DFT results

Crystal, Space group, Case, Functional, Remark, Result, measured
ordered MoS1.5Te0.5, #156, "Re(Mo) defect (next to 6 S), 1 in 8", PBE+D3(BJ), -, computed gap between filled and empty levels 0.000 eV, -
Ga2TeSe, P3m1, "sheet, 1 layer", PBE+D3, -, computed smallest direct gap 1.240 eV, "GaTe0.5Se0.5 (alloy, monoclinic, C2/m): band gap = 1.8 eV (nanostructure, photoluminescence)"
2H-SSeW, -, -, r2SCAN+rVV10, -, hole mass (harmonic mean over directions) 0.730 m_e, -
ordered AlSe0.5S0.5, #160, "nanosheet, 1 layer", HSE06+D3(BJ), -, computed band gap 2.87 eV, -
TiVSi4, F222, "(110) surface, 4.0 Å film", DFT (PBE), -, density of states within about 0.2 eV of the Fermi level 0.677 states/eV per atom, -
Ti2C, Fd-3m, "(001) surface, 6.5 Å film", r2SCAN meta-GGA, -, work function 3.82 eV, -
Cu2NiPt, #25, -, EAM (force field), -, volume 11.8 Å³/atom, -
Mo3Ta3W, #160, under -2.25% of biaxial strain in the (0001) plane, r2SCAN+rVV10, -, density of states within about 0.4 eV of the Fermi level 0.469 states/eV per atom, -
MgCuO3, R-3, -, PBE+D3, -, net magnetic moment 0.20 μB/atom, -
As2CoLi2Mn, #115, -, PET-OMat-S (machine-learned potential), -, shear modulus (Hill average) 34.39 GPa; Young's modulus (Hill average) 86.92 GPa; elastic constant C11 122.3 GPa; elastic constant C12 44.81 GPa; elastic constant C13 32.04 GPa; elastic constant C33 95.87 GPa, -
PdSSe, #198, -, PET-OMAD-S (machine-learned potential), -, bulk modulus 95 GPa, -
ZrBeSi, P63/mmc, "(11-20) surface, 5.6 Å film", DFT (PBE), -, surface energy 2.29 J/m2, -
ordered Sn0.5Ge0.5S0.25Se0.75, #6, "nanosheet, 2 layers", DFT (PBE), doubtful, electron affinity 4.02 eV, -
AsSr(10-10) surface, #189, 21.4 Å film, DFT (PBE), -, computed band gap 0.00 eV, -
Ag4O4W(001) surface, #139, 4.8 Å film, HSE06@PBE, -, computed band gap 2.93 eV, -
As8NiPt3, #148, -, DFT (PBEsol), -, density of states within about 0.4 eV of the Fermi level 0.138 states/eV per atom; shear modulus (Hill average) 85.29 GPa; Young's modulus (Hill average) 214.6 GPa; energy of mixing from PtAs2 and NiAs2 in the Pa-3 structure 12.04 meV/atom; Poisson's ratio (Hill average) 0.258; longitudinal speed of sound in a polycrystal 5.125 km/s, -
ordered Cd0.5Hg0.5S, #160, "Se(S) defect (next to 3 Cd and 1 Hg), 1 in 14", MACE-MPA-0 (machine-learned potential), -, substitution energy -0.02 eV, -
AuInSe2, #160, -, PBE+D3(BJ), without LO-TO splitting, highest zone-center phonon frequency 204 cm-1, -
Pt2Mo-type Ni2V(001) surface, -, 7.5 Å film, DFT (PBE), -, density of states within about 0.2 eV of the Fermi level 1.464 states/eV per atom, -
Ga4AlP2As3, R3m, -, HSE06 hybrid DFT, -, computed band gap 1.85 eV, -
TaMoS2Se2, P-6m2, "Cl substituting for S, 1 in 8", PET-MAD-S 1.6 (machine-learned potential), doubtful: it includes the strain energy of another functional's geometry, substitution energy -0.50 eV, -
CaCo4MgS8, #216, -, SCAN, -, computed band gap 1.42 eV, -
GaTh2(100) surface, #140, 11.2 Å film, r2SCAN meta-GGA, -, computed band gap 0.00 eV, -
Si6Ta2W(001) surface, #21, 13.1 Å film, r2SCAN meta-GGA, -, work function 3.98 eV, -
ordered HgSe0.125S0.125Te0.75, #38, -, DFT (PBEsol), -, mean distance from Se to its 4 nearest neighbours 2.677 Å, -
CuScSe2(110) surface, #122, 8.0 Å film, rev-vdW-DF2, -, electron affinity 5.06 eV, -
HfTe2, P-3m1, "sheet, 1 layer", DFT-LDA, doubtful: it includes the strain energy of another functional's geometry, formation energy -0.73 eV/atom, -
C3Ga3In(11-20) surface, #187, 6.9 Å film, WC, -, work function 4.36 eV, -
alpha-hafnium(10-10) surface, -, 8.2 Å film, r2SCAN meta-GGA, doubtful: it includes the strain energy of another functional's geometry, surface energy 2.08 J/m2, -
O4RuW, -, "(100)-oriented film, about 10 Å thick ({110} on the underlying tetragonal axes), with S for the outermost O", DFT (PBE), -, net magnetic moment 0.12 μB/atom, -
monoclinic InGaO3, C2/m, -, PET-OMAD-S (machine-learned potential), -, volume 12.4 Å³/atom, InGaO3 (P63/mmc): volume = 11.42 Å³/atom (diffraction)
CoPtGeSi, Pmn21, "(100) surface, 5.2 Å film", DFT (PBEsol), -, density of states within about 0.2 eV of the Fermi level 0.564 states/eV per atom, -